First-principles data

Formula  Symmetry  Case  experiment  Method  Result
zincblende SnGe  -  -  -  LDA  volume 27.2 Å³ per atom
bct In  -  -  volume = 26.02 Å³/atom (diffraction)  PW91  volume 27.5 Å³ per atom
Cu₅Pt₃Ni₂  P2/m, monoclinic  -  -  LDA  density 14.04 g/cm³; mean distance to the nearest neighbour 2.487 Å; lattice constant a 6.267 Å; lattice constant b 2.673 Å; lattice constant c 7.380 Å; β of the conventional cell 102.5 °
BiSb  P4/mmm, tetragonal  started as Pm  -  PET-OMat-S (machine-learned potential)  volume 33.0 Å³ per atom